| Crystal | Space group | System | Method | Remark | Result | measured |
|---|---|---|---|---|---|---|
| Sn2PbSr3O9 | P-3m1, trigonal | at 16 GPa | HSE06 | - | theoretical smallest direct gap 3.388 eV | - |
| Sr2SiTeSe3 | P21/m, monoclinic | - | r2SCAN | - | formation enthalpy -1.51 eV/atom | - |
| TaTiN | P4/nmm | - | r2SCAN | - | formation enthalpy -0.91 eV/atom | - |
| AuAgIr8 | P2/m, monoclinic | - | PBEsol | - | bulk modulus 313 GPa | - |
| InTlF6 | R-3, rhombohedral | on the lattice of TlGaF6 | PBEsol | doubtful | directional harmonic mean hole mass ⟨1/mh*⟩⁻¹ 1.950 m_0 | - |
| brookite TiO2 | - | +0.75% biaxial strain in the (001) plane | PBEsol | - | volume 10.8 Å³/atom | unstrained TiO2 (Pbca): volume = 10.72 Å³/atom (diffraction) |
| Zn2BaSi | P63/mmc, hexagonal | - | HSEsol | - | volume 23.0 Å³/atom | - |
| Ni6CoZr | P4/mmm, tetragonal | - | EAM (force field) | - | isotropic shear modulus μ (Hill approximation) 64.42 GPa; Young's modulus E in the Hill approximation 170.7 GPa; elastic constant C11 257.6 GPa; elastic constant C12 82.97 GPa; elastic constant C13 143.2 GPa; elastic constant C33 210.9 GPa | - |